At the DD-RSH-CAM level, CsKH2I4 (I422) (at 2 GPa) shows a calculated Eg^dir of 5.851 eV.
At the DFT (LDA) level, BaMgAsBr (P4/nmm) ((110) in-plane biaxial strain of +2%) shows a calculated Eg^dir of 1.246 eV.
At the HISS+SOC level, ordered AgZnInTe0.5Se2.5 (P1) shows a calculated Eg^dir of 1.314 eV.
At the DFT (LDA) level, KNaZnTe2 (I-4m2) shows a calculated Eg^dir of 1.031 eV.
At the HISS level, BeAl2Te3Se (P1) shows a calculated Eg^dir of 2.710 eV.
According to r2SCANh, InGa3P3Sb (R3m) has a calculated Eg^dir of 0.487 eV.
According to evGW0@r2SCAN, AgCN (silver cyanide) (P6mm) has a calculated Eg^dir of 3.818 eV.
At the evGW0@r2SCAN level, ordered Ga0.2Al0.8Sb0.6As0.4 (R3m) shows a calculated Eg^dir of 1.012 eV.
According to LDA (VWN), Sr2AuAs (Fm-3m) has a calculated Eg^dir of 0.666 eV.
According to M06-SX, ordered Si0.5Sn0.5 (P-6m2) has a calculated Eg^dir of 0.704 eV.
At the r2SCAN+SOC level, K2PbI4 (C2/m) (constrained to the Rb2PbI4 lattice) shows a calculated Eg^dir of 2.167 eV.
According to r2SCAN+D3(BJ)-ATM, BaIn2O4 (I41/amd) has a calculated Eg^dir of 2.397 eV. In the lab, BaIn2O4 (monoclinic, P21/c) shows a band gap of 2.8 eV (powder, diffuse reflectance).
According to hybrid DFT (HSE06), chalcopyrite-type CuPN2 has a calculated Eg^dir of 3.756 eV.
At the DFT (PBEsol) level, AlVO4 (P2/c) shows a calculated Eg^dir of 1.563 eV.
At the hybrid DFT (HSE06) level, MgSiPSb (I212121) (on the lattice of MgSiPAs) shows a calculated Eg^dir of 1.011 eV.
At the r2SCAN+D3(BJ)-ATM level, wurtzite GaP (P63mc) (-1.5% biaxial strain in the (10-10) plane) shows a calculated Eg^dir of 1.609 eV. Experimentally, GaP (P63mc) has a band gap of 2.19 eV (nanostructure, film, 10 K, photoluminescence excitation).
At the hybrid DFT (HSE06) level, Ag2CaPbBr6 (R3) shows a calculated Eg^dir of 3.855 eV.
According to DSH, AuAlS2 (I-42d) has a calculated Eg^dir of 2.315 eV.
According to GW (G0W0 from r2SCAN), CsLi2P (R-3m) (on the lattice of CsLi2As) has a calculated Eg^dir of 1.808 eV.
According to MN15-L, HgSiAsH (P3m1) has a calculated Eg^dir of 2.124 eV.
At the r2SCAN+D3(BJ) level, NaGaTe2 (P-3m1) (constrained to the NaInTe2 lattice) shows a calculated Eg^dir of 0.571 eV.
According to HISS, Ge2N2O (Cmc2_1) ([010] axis strained uniaxially by -1%) has a calculated Eg^dir of 5.552 eV.
According to PBE0, TiAuAl (F-43m) (constrained to the ZrAuAl lattice) has a calculated Eg^dir of 2.023 eV.
At the hybrid DFT (HSE06) level, ordered Zn1.5Cd0.5InPN4 (P1) shows a calculated Eg^dir of 2.391 eV.
According to PBE0, TlLaTe2 (R3m) has a calculated Eg^dir of 3.088 eV.
At the r2SCAN+D3(BJ)-ATM level, In5GaAs3PSb2 (P1) (remark: doubtful: the gap is so narrow that the bands may be crossed or inverted) shows a calculated Eg^dir of 0.118 eV.
At the DFT (LDA) level, SnC2N2Se2 (P-1) (constrained to the SnC2N2S2 lattice) shows a calculated Eg^dir of 2.069 eV.
At the DD-r2SCANH level, NaRb2TlF6 (R-3) ((0001) in-plane biaxial strain of -0.75%) shows a calculated Eg^dir of 8.987 eV.
At the hybrid DFT (HSE06) level, MgSe2 (R-3m) ((0001) in-plane biaxial strain of +1.2%) shows a calculated Eg^dir of 1.069 eV, a strain energy Es of 2.047 meV atom⁻¹ and a mean in-plane stress σ∥ (positive = tensile) of 1.081 GPa.
According to DFT (PBEsol), BeAg2TiSe4 (I-4) (at 2 GPa) has a calculated Eg^dir of 1.329 eV.
According to GW (G0W0 from HSE06), Li3AgCl4 (R3m) ((0001) biaxial strain, ε∥ = +2%, ε⊥ = 0) has a calculated Eg^dir of 5.547 eV.
At the mBJ level, Ca2BiSbO6 (C2/m) (constrained to the Ca2InSbO6 lattice) shows a calculated Eg^dir of 4.066 eV.